Calculated properties

Within DFT-HSE06, trigonal Pt2NiSi6 (platinum nickel silicide) (P-3m1, #164) is found to have a volume of 15.0 Å³ per atom. Mn2SnSe4 (Cmmm) (on the lattice of Mn2SnS4) was studied in AM05, where its net magnetic moment μ equals 0.00 μ_B/atom. FeOsRhGe (F-43m) was studied in HISS, where its calculated energy band gap equals 0.00 eV. hexagonal WV2C2Si (P6_3/mmc, #194) was studied in DFT-HSE06, where its bulk modulus B_0 equals 261 GPa. tetragonal Eu-Mg-In compound EuMg6In2 (P4/mmm, #123) was studied in DFT-HSE06, where its lowest zone-centre optic mode frequency (negative when imaginary) equals 60.79 1/cm. cubic Ca6SnO8 (calcium tin oxide) (Fm-3m, #225) was studied in TPSSh, where its calculated energy band gap equals 4.46 eV. trigonal SrGa2Si2 (strontium gallium silicide) (P-3m1, #164) was studied in PET-OMat-S (machine-learned potential), where its lowest zone-centre optic mode frequency (negative when imaginary) equals 52.21 1/cm. Ruddlesden-Popper Ba2ZrO4 (I4/mmm) (-4.5% biaxial strain in the (001) plane) was studied in rigid-ion Morse (force field) (remark: without LO-TO splitting), where its ω_max(Γ) equals 1145 1/cm. Within DFT-HSE06, tetragonal Mo-Ni-Al compound MoNi2Al (P4/mmm, #123) is found to have a bulk modulus B_0 of 217 GPa. Within PET-MAD-S 1.6 (machine-learned potential), trigonal Pb4CdSnSe6 (lead cadmium tin selenide) (P-3m1, #164) is found to have a volume of 28.0 Å³ per atom. KAuBr2 (P63/mmc) was studied in DFT-HSE06, where its ΔH_f equals -1.09 eV/atom. Within AM05, tetragonal Mg-Pd-Zn compound Mg2Pd3Zn (P4/mmm, #123) is found to have a volume of 14.9 Å³ per atom. trigonal sodium monosilicide (NaSi) (P3m1, #156) was studied in rev-vdW-DF2, where its ΔH_f equals 0.03 eV/atom. A15 V3Au was studied in DFT-HSE06, where its volume equals 14.0 Å³ per atom. Experimentally, V3Au (Pm-3m) has a volume of 15.57 Å³/atom (diffraction). trigonal BeCdHgTe3 (beryllium cadmium mercury telluride) (P3m1, #156) was studied in DFT-PBEsol, where its lowest zone-centre optic mode frequency (negative when imaginary) equals 23.06 1/cm, its lattice thermal conductivity at 300 K, averaged over x, y and z equals 1.869 W/mK, its lattice contribution to the thermal conductivity normal to the c axis at 300 K equals 1.977 W/mK and its c-axis lattice thermal conductivity at 300 K equals 1.653 W/mK. Within PET-OMAD-S (machine-learned potential), rhombohedral CaAg2Ge (calcium silver germanide) (R-3m, #166) is found to have a lowest zone-centre optic mode frequency (negative when imaginary) of -47.08 1/cm. Within revTPSS, tetragonal hafnium diarsenide (HfAs2) (P4/nmm, #129) is found to have a density of states N(E) averaged over approximately E_F ± 0.2 eV of 0.304 states/eV per atom. Within DFT-PBEsol, tetragonal BaCo2C2 (barium cobalt carbide) (I4/mmm, #139) is found to have a density of states N(E) averaged over approximately E_F ± 0.2 eV of 0.308 states/eV per atom, a shear modulus (VRH average) of 87.26 GPa, an isotropic Young's modulus in the Voigt–Reuss–Hill (VRH) scheme of 217.5 GPa, a second-order elastic constant C11 of 304.3 GPa, a second-order elastic constant C12 of 124.7 GPa and a second-order elastic constant C13 of 60.86 GPa. Within MS-B86bl, monoclinic CdZnHg2Se3Te (Cm, #8) (remark: doubtful: it includes the strain energy of another functional's geometry) is found to have a mixing energy relative to CdZn3Se3Te and CdHg3Se3Te in the Cm structure of 10.69 meV per atom. Within DFT-HSE06, tetragonal Nb-Mo-Pt-Rh compound NbMo4Pt2Rh (P-4m2, #115) is found to have a lowest zone-centre optic mode frequency (negative when imaginary) of 98.89 1/cm. Within DFT-r2SCAN, orthorhombic Sc-Cu-Ru-Ag compound Sc4CuRuAg4 (Cmmm, #65) is found to have a ΔH_f of -0.35 eV/atom. Within DFT-HSE06, tetragonal Sc-Ru-Ni compound Sc2RuNi (P4/mmm, #123) is found to have a volume of 16.0 Å³ per atom. tetragonal ordered ZrIn0.5Al0.5 (P4/mmm, #123) ((100) plane strained biaxially by +0.5%) was studied in DFT-r2SCAN, where its density of states N(E) averaged over approximately E_F ± 0.2 eV equals 0.633 states/eV per atom, its Fermi velocity averaged over the Fermi surface equals 4.251 10⁵ m/s, its strain-induced change in total energy equals 0.713 meV per atom and its average in-plane stress (tensile positive) equals 1.053 GPa. tetragonal Cs4RbCuO2Te (P4/mmm, #123) ([110], [001] shear strain component = +1.12%) was studied in DFT-PBEsol, where its lowest zone-centre optic mode frequency (negative when imaginary) equals 27.17 1/cm. Within DFT-PBEsol, tetragonal Mg-Pt-Ga compound MgPt2Ga (P4/mmm, #123) is found to have a bulk modulus B_0 of 172 GPa. Within DFT (LDA), rhombohedral In5Al2Sb7 (indium aluminum antimonide) (R3m, #160) (remark: doubtful: it includes the strain energy of another functional's geometry) is found to have a ΔH_f of -0.09 eV/atom. Within MS-PBEl, monoclinic Ru-Co-Ni compound RuCo2Ni2 (C2/m, #12) is found to have a density of states N(E) averaged over approximately E_F ± 0.4 eV of 1.146 states/eV per atom, a spin polarisation near the Fermi level of -37.69 % and a highest spin magnetic moment among all atomic sites of 1.854 μB. Within DFT-r2SCAN, cubic dimagnesium silicide (uniaxially strained by -1.2% along [001]) is found to have a volume of 20.9 Å³ per atom. Measurements on unstrained Mg2Si (Fm-3m) find a volume of 21.34 Å³/atom (diffraction). Within DFT-HSE06, rhombohedral ordered PbS0.2Te0.8 (R3m, #160) is found to have a calculated energy band gap of 1.02 eV. Within TM, trigonal HfWSSe3 (P3m1, #156) is found to have a density of states N(E) averaged over approximately E_F ± 0.2 eV of 0.216 states/eV per atom. BaVZnF6 (P312) was studied in DFT-r2SCAN (remark: without LO-TO splitting), where its ω_max(Γ) equals 436 1/cm. orthorhombic titanium(IV) selenide (TiSe2) (Pbcn, #60) ((001) plane strained biaxially by -2.4%) was studied in TPSS (remark: doubtful), where its density of states N(E) averaged over approximately E_F ± 0.4 eV equals 0.398 states/eV per atom.